First-principles data

Formula	Symmetry	Theory	Highest magnetic moment on any atom [μB]	J_s [T]	Energetic preference for ferromagnetism over the lowest-lying alternative ordering [meV per magnetic atom]	experiment
rock-salt CrN	Fm-3m, No. 225	HSE	2.43	0.00	-216	ordered moment = 2.4 μB (for Cr, in the orthorhombic phase below the Néel point, by neutron diffraction)